## ordered W0.5Mo0.5S2 [P-6m2]
GW (G0W0@LDA) results
theoretical band gap: 1.4 eV
expt.: W0.5Mo0.5S2 (alloy, P63/mmc): band gap 1.4 eV (photoluminescence at ambient conditions)

## 2H-silver cobalt oxide, (0001) plane strained biaxially by +1.5%
SevenNet-0 (machine-learned potential) results
lowest zone-center optical phonon frequency (negative if imaginary): 37.34 cm^-1

## In2GaAlSe6 [Cm]
r²SCAN results
cell volume per atom: 25 Å^3/atom

## Al2Co [I4/mmm]
r²SCAN results
cell volume per atom: 13 Å^3/atom

## VHfSiGe [Cm]
PET-OMAD-S (machine-learned potential) results
formation energy from the elements: -0.3 eV per atom

## ordered W0.5Mo0.5Al5 [P312]
PBE+rVV10L results
remark: doubtful: it includes the strain energy of another functional's geometry
formation energy from the elements: -0.2 eV per atom

## ReSeTe, two-dimensional crystal, fixed WSeTe cell
GGA-PBE results
remark: without LO-TO splitting
ω_max(Γ): 261 cm^-1

## CoRu [P4/mmm]
GGA-PBEsol results
mass density: 11.33 g/cm3
average distance from each atom to its closest neighbor: 2.547 Å
lattice parameter a: 2.555 Å
c lattice constant: 3.591 Å
average nearest-neighbor distance at the 12-coordinate Co site: 2.550 Å

## high-temperature clinoenstatite (MgSiO3) [C2/c]
r²SCAN results
lattice parameter a: 10.06 Å
b-axis length: 8.700 Å
c lattice constant: 5.304 Å
mass density: 3.110 g/cm3
average distance from each atom to its closest neighbor: 1.695 Å
conventional unit cell angle β: 112.5 deg
expt.: MgSiO3 (orthoenstatite, Pbca): density 3.209 g/cm³

## CsRbZrI6 [F-43m]
GGA-PBEsol results
bulk elastic modulus: 11 GPa

## ReMoS2Te2 [Imm2], (001) plane strained biaxially by -1%
GGA-PBEsol results
distance from Mo to its farthest first-shell neighbor: 2.341 Å
ε_⊥ (normal to the (001) plane): 1.000 %

## Ge2O3H2 [R-3], +1.5% shear strain between [11-20] and [1-100]
r²SCAN+D3(BJ) results
m_h* (harmonic average over directions): 2.466 m0
elastic strain energy: 0.083 meV/atom
σ_shear: 0.138 GPa